Simulation summary

compound & symmetry & case & theory & remark & result & measured \\
\hline
K2NiF4-type distrontium ruthenate & - & -2.25% biaxial strain parallel to (001) & r²SCAN+rVV10 & - & volume 13.1 Å3/atom & unstrained Sr2RuO4 (I4/mmm): volume = 13.56 Å³/atom (diffraction) \\
Ba$_3$Cr$_2$O$_{14}$Si$_4$ & C2 & - & PBE+U & - & net spin moment 0.26 μ_B/atom & - \\
SnSe (tin selenide) & - & nanosheet & PBEsol & - & E$_{vac}$ − E$_{CBM}$ 3.52 eV & - \\
N$_2$VZr & P4/mmm & - & MACE-MPA-0 (machine-learned potential) & without LO-TO splitting & maximum zone-center phonon frequency (no LO-TO splitting) 480 cm^-1 & - \\
S$_3$SeZr$_2$ & P3m1 & - & r²SCAN+rVV10 & - & lowest q = 0 optical phonon frequency ν$_{opt}$ (minus sign if imaginary) 27.97 cm^-1 & - \\
AsGa$_3$PSb & Imm2 & - & LDA & - & volume 22.9 Å3/atom & - \\
CFeO$_2$Sr & P4/mmm & - & PBE & - & volume 12.0 Å3/atom & - \\
S$_4$SnTi & P3m1 & at 1.5 GPa & PBE+D3(BJ) & - & a-axis lattice constant 3.508 Å; cell parameter along the c axis 11.16 Å; crystal density 4.116 g/cm^3; ⟨d$_{NN}$⟩ 2.487 Å & - \\